Computed values

HSE06 gives ferroelectric lithium niobate a theoretical width of the largest electronic gap close to E<sub>F</sub> of 5.045 eV and a theoretical HOMO-LUMO energy gap ΔE<sub>HL</sub> of 5.045 eV. Measurements on LiNbO3 (R3c) find a band gap of 3.9 eV.
B3PW91 predicts that a neutral Se-on-S antisite in Al2S2Se (I41md) (40-atom cell) has a theoretical width of the largest electronic gap close to E<sub>F</sub> of 4.258 eV and a theoretical HOMO-LUMO energy gap ΔE<sub>HL</sub> of 4.258 eV.
evGW0@r2SCAN predicts that a substitutional Fe impurity at the P site (site 1 of 2) in orthorhombic cadmium diphosphide (CdP<sub>2</sub>) (Pna2<sub>1</sub>) (site fraction 1/16) has a theoretical width of the largest electronic gap close to E<sub>F</sub> of 1.353 eV and a theoretical HOMO-LUMO energy gap ΔE<sub>HL</sub> of 1.353 eV. Experiment gives undoped CdP2 (P43212) a band gap of 2.06 eV (single crystal, 300 K).
LC-ωPBE predicts that the point defect Ir_Ni in NiBaO2 (No. 63) (site fraction 1/8) has a theoretical width of the largest electronic gap close to E<sub>F</sub> of 6.945 eV, a theoretical HOMO-LUMO energy gap ΔE<sub>HL</sub> of 6.945 eV, a net μ<sub>spin</sub> per cell of 1 μ_B and a maximum spin magnetic moment on a single atom of 0.574 μ_B.
HLE16 gives Cu substituting for Al in AlSb (F-43m) (1 in 27) a theoretical width of the largest electronic gap close to E<sub>F</sub> of 1.125 eV and a theoretical HOMO-LUMO energy gap ΔE<sub>HL</sub> of 0.000 eV. Experimentally, undoped AlSb (zincblende, F-43m) has a band gap of 1.62 eV.
HSE06 predicts that a substitutional Sb impurity at the Se site (site 1 of 2) in tetragonal La<sub>5</sub>AgSe<sub>8</sub> (I-4) (site fraction 1/16) has a theoretical width of the largest electronic gap close to E<sub>F</sub> of 1.060 eV and a theoretical HOMO-LUMO energy gap ΔE<sub>HL</sub> of 0.000 eV.
LDA (VWN) predicts that a substitutional Gd impurity at the In site in tetragonal cadmium indate (CdIn<sub>2</sub>O<sub>4</sub>) (I4<sub>1</sub>/amd) (site fraction 1/8) has a theoretical width of the largest electronic gap close to E<sub>F</sub> of 0.755 eV and a theoretical HOMO-LUMO energy gap ΔE<sub>HL</sub> of 0.755 eV.
HSE06 predicts that Rh substituting for Nb in fergusonite YNbO4 (C2/c) (1 in 4) (remark: doubtful) has a theoretical width of the largest electronic gap close to E<sub>F</sub> of 1.734 eV. As measured, undoped YNbO4 (C2/c) has a band gap of 4.1 eV.